Calculated properties

Formula & Symmetry & Case & measured & Functional & Mean atomic volume [Å^3/atom] \\
\hline
VMnAsSb & P3m1 & - & - & SevenNet-l3i5 (machine-learned potential) & 18.6 \\
Ir$_{3}$Ta$_{3}$Ge$_{2}$Si & P-6 & - & - & MACE-MPA-0 (machine-learned potential) & 15.4 \\
Ni$_{2}$Pt$_{3}$Ge$_{2}$Si$_{3}$ & Cmmm & at a pressure of 16 GPa & - & LDA & 13.0 \\
Mo$_{2}$W$_{2}$TaC$_{5}$ & P3m1 & ordered, space group P3m1, 20% unlike pairs & - & GGA-PBEsol & 10.4 \\
Mg$_{4}$As$_{2}$S & P-6m2 & ordered, space group P-6m2, 50% unlike pairs & - & GGA-PBEsol & 26.7 \\
Bi$_{2}$O$_{2}$Te & R3m & at a pressure of 2 GPa & - & optB88-vdW & 21.7 \\
CuCoTe$_{4}$ & P2$_{1}$/c & -1.5% (001) biaxial strain & - & PW91 & 22.3 \\
AlMnBi$_{2}$O$_{6}$ & R3 & - & - & MACE-MPA-0 (machine-learned potential) & 12.4 \\
CdNb & Pmma & +1% (001) biaxial strain & - & CHGNet 0.3.0 (machine-learned potential) & 19.5 \\
MgKHBr$_{2}$ & Pmmm & - & - & MACE-MPA-0 (machine-learned potential) & 23.9 \\
CdKSb & P4/nmm & -0.75% uniaxial deformation along [110] & - & GGA-PBEsol & 31.0 \\
Hg$_{4}$CdTe$_{5}$ & I-4m2 & -1.5% (100) biaxial strain & - & GGA-PBE & 36.1 \\
forsterite (Mg2SiO4) & Pnma & at 4.5 GPa & Mg2SiO4 (Pnma) at ambient pressure: volume 10.34 Å³/atom (diffraction) & rigid-ion Morse (force field) & 10.2 \\
Pd2InAs & Pmn21 & - & - & PET-OMat-S (machine-learned potential) & 18.3 \\
GaInTe$_{2}$ & P-6m2 & - & - & PET-OMat-S+D3(BJ) (machine-learned potential) & 32.5 \\
ZrSeS & P3m1 & - & - & PBE+D3(BJ) & 23.4 \\